gallium aluminum arsenide Ga5AlAs6 in R3, no. 146; PBE0@PBE; theoretical smallest direct gap: 1.703 eV
BiYO2Te in I4mm, +2.4% uniaxial strain along [100]; HSE06@PBE; theoretical smallest direct gap: 1.939 eV
cadmium chloride CdCl2 in R-3m, no. 166; HSE06; theoretical smallest direct gap: 5.016 eV [lab value: band gap = 6.4 eV (single crystal, near-normal-incidence reflectance)]
SnSi3C4 in P-43m, no. 215, (111)-plane biaxial strain: -1%; MACE-MPA-0 (machine-learned potential); energy relative to the unstrained cell: 3.169 meV/atom; mean in-plane stress, positive in tension: -4.383 GPa
titanium tin sulfide TiSnS4 in P-3m1, no. 164; r²SCAN+rVV10; lowest optical phonon at the zone centre (negative if imaginary): 29.05 cm⁻¹
Zr2NCl in P-6m2, no. 187; PBE; density: 6.330 g/cm³; mean distance to the nearest neighbour: 2.441 Å; lattice constant a: 3.149 Å; lattice constant c: 7.085 Å; mean distance from the Zr site to its 3 nearest neighbours: 2.335 Å
tungsten molybdenum cobalt boride WMoCoB2 in Cmmm, no. 65; PBEsol; volume: 10 Å³/atom
tantalum tin germanide Ta6SnGe in Pm-3, no. 200; PBE; formation energy: 0.0 eV/atom
lead hafnium titanium oxide Pb3HfTi2O9 in Cmmm, no. 65; PBEsol; electron effective mass: 0.71 m_e
Ga4Al2P3Sb3 in P-4m2, no. 115, uniaxial strain ε = -2.4% along [110]; GLLB-SC; hole mass (harmonic mean over directions): 0.144 m_e
Au-Ag-Sn compound Au3AgSn4 in Pmma, no. 51; PBE; density of states within about 0.4 eV of the Fermi level: 0.369 states/eV per atom
Heusler compound CrRu2Si; r2SCAN (remark: not the ground state); theoretical band gap: 0.0 eV